Simulation summary

Calculations on the (110) facet of InSb (6.9 Å slab) with revPBE yield a calculated minimum direct energy gap of 0.894 eV. Measurements on bulk InSb (F-43m) find a band gap of 0.16 eV.